We ran r2SCAN+rVV10 on ZrICl (P2₁/m) and found that its atomic volume is 27.1 A^3/atom.

We ran r2SCAN+rVV10 on Al(OH)2F·H2O (Cmc21) and found that its atomic volume is 7.6 A^3/atom.

As measured, Lu2Si2O7 (C2/m) has a volume of 12.51 Å³/atom (293 K, diffraction). We ran r2SCAN on Lu2Si2O7 (C2/m) and found that its atomic volume is 12.6 A^3/atom.

As measured, Li2Ni12P7 (P-6) has a volume of 12.07 Å³/atom (diffraction). We ran r2SCAN on Li2Ni12P7 (P-6) and found that its atomic volume is 11.6 A^3/atom.

When LiGeP (P6₃mc) is calculated with rev-vdW-DF2, the atomic volume is 18.7 A^3/atom.

We ran PBE on IrPt₈B (P-31m) and found that its atomic volume is 14.9 A^3/atom.

We ran HSE06 on Li₂ZnB₂O₅ (P2₁/c) and found that its atomic volume is 8.0 A^3/atom.

We ran r2SCAN on AlTi3N5 (Cm) and found that its atomic volume is 10.1 A^3/atom.

When Rb2I3Br3 (Pmn21) is calculated with r2SCAN+rVV10, the atomic volume is 37.8 A^3/atom.

When PTeO₃F₃ (P2₁/c) is calculated with r2SCAN, the atomic volume is 14.9 A^3/atom.

When LiFe2NbO6 (Fdd2) is calculated with r2SCAN+U, the atomic volume is 10.9 A^3/atom.

Experiment gives NaOH (P21/m) a volume of 10.98 Å³/atom (diffraction). When sodium hydroxide (NaOH) (Amm2) is calculated with r2SCAN+D3, the atomic volume is 9.2 A^3/atom.

When Ni₄BeB (P4/nbm) is calculated with r2SCAN, the atomic volume is 8.9 A^3/atom.

We ran r2SCAN on Ca₂RhSi₂ (C2/m) and found that its atomic volume is 20.6 A^3/atom.

In the lab, Th5Sn3 (P63/mcm) shows a volume of 30.53 Å³/atom (diffraction). When Th5Sn3 (P63/mcm) is calculated with r2SCAN, the atomic volume is 31.3 A^3/atom.

Measurements on Na3RuH7 (P42/mnm) find a volume of 11.13 Å³/atom (diffraction). When Na₃RuH₇ (Imm2) is calculated with r2SCAN, the atomic volume is 10.1 A^3/atom.